Benchmark for C4H6O2N2 (Pc)

Volume
- calculated, r2SCAN+rVV10: 9.07 Å³/atom
- lab: 9.60 Å³/atom (100 K, diffraction)